Simulation summary

DFT (PBEsol) gives a neutral missing Pt atom in L12 PtCu3 (supercell of 32 atoms) a mean outward displacement of first-shell atoms from the defect site of -0.045 angstrom and a maximum host-atom displacement of 0.045 angstrom.
DFT (PBE) predicts that Zn3SSeTe [P3m1] (remark: without LO-TO splitting) has a highest optical phonon frequency at Γ of 295 cm-1.
DFT (PBEsol) predicts that substitutional Ga on the Zn site in NaZnAs [P4/nmm] (1 of 8 replaced) (remark: doubtful) has a substitution energy of 0.50 eV.
DFT (PBEsol) gives Ta2VC3 [I4/mmm] an a-axis length of 3.084 angstrom, a lattice parameter c of 13.11 angstrom, a D_calc of 11.96 g/cm³, an avg. NN distance rNN of 2.132 angstrom and a shortest interatomic contact of 2.108 angstrom.
DFT (PBE) predicts that SbAsO5 [C2/c] has a calculated energy band gap of 1.93 eV.
r2SCAN meta-GGA predicts that the (100) facet of ZrSiS (zirconium silicon sulfide) [P4/nmm] (t_film = 12.4 Å) has a work function φ of 4.58 eV.
PBE+D3 gives Ba2CdAs2 [Cmc21] (remark: doubtful: it includes the strain energy of another functional's geometry) a formation energy of -0.94 eV atom⁻¹.
PET-OMat-S (machine-learned potential) predicts that CoAu3 [Pm-3m] (remark: not the ground state) has a mean atomic volume of 16.5 A^3/atom.
EAM (force field) gives the CoFe(010) surface [Cmme] (t_film = 6.0 Å) a surface energy σ of 1.76 J m⁻².
PBE+D3(BJ) gives MoVS3Se [P3m1] a D(E) averaged from about 0.4 eV below to about 0.4 eV above EF of 0.332 states/eV per atom, a spin polarization around the Fermi energy of -24.00 % and a maximum atom-resolved spin moment of 0.683 Bohr magnetons.
PBEsol0 predicts that Zn3CdS4 [P-43m] has a calculated energy band gap of 3.40 eV. Experimentally, Cd0.25Zn0.75S (alloy, P63mc) has a band gap of 3.2 eV (film, optical absorption).
DFT (PBEsol) predicts that a neutral Cu interstitial defect in PbGeSi14 [P-42m] (32-atom supercell, referenced to the pure elements) has a defect formation enthalpy ΔHf of 1.17 eV.
PET-OMat-S (machine-learned potential) predicts that PbGe3STeSe2 [Pm] (remark: doubtful: it includes the strain energy of another functional's geometry) has an excess enthalpy over a mechanical mixture of Pm PbGe3SSe3 and Pm PbGe3STe3 of -3.199 meV atom⁻¹.
DFT (PBEsol) predicts that Ag2CuAl [Cm] (remark: without LO-TO splitting) has a highest optical phonon frequency at Γ of 275 cm-1.
r2SCAN meta-GGA gives a two-dimensional crystal of WSeTe [P-3m1] (2 ML) (remark: doubtful) an EA of 4.65 eV.
DFT (PBEsol) predicts that Fe substituting for Pd in PdCoSi4 [P4/mmm] (1 in 4) has a D(E) averaged from about 0.4 eV below to about 0.4 eV above EF of 0.300 states/eV per atom.
PBEsol+D3(BJ) predicts that Al2In2PAs2Sb [Pmm2] has a formation energy of -0.18 eV atom⁻¹.
HSE06@PBE predicts that Si2N2O (disilicon dinitride oxide) [Cmc21] has a calculated energy band gap of 6.39 eV.
SevenNet-0 (machine-learned potential) gives KNaAg2Se2 [Cm] a mean atomic volume of 28.0 A^3/atom.
DFT (PBE) predicts that a neutral missing Nb atom (site 2 of 2) in TaNb3O8 [Cmmm] (24-atom supercell, referenced to the pure elements) (remark: doubtful: it includes the strain energy of another functional's geometry) has a defect formation enthalpy ΔHf of 0.83 eV.
DFT (PBE) predicts that Ge2SiCN4O2 [P1] has a me* of 0.60 m0.
r2SCAN meta-GGA predicts that In5GaSb5As [Cm] has a formation energy of -0.24 eV atom⁻¹.
HSE06 hybrid DFT gives Sc2Al3InN6 [C2/m] a calculated energy band gap of 3.27 eV.
DFT (PBEsol) gives the α-cristobalite silica(001) surface (t_film = 8.8 Å) a calculated direct band gap of 3.700 eV. Experimentally, bulk SiO2 (P42/mnm) has an optical gap of 8.75 eV (single crystal, 290 K, optical absorption threshold).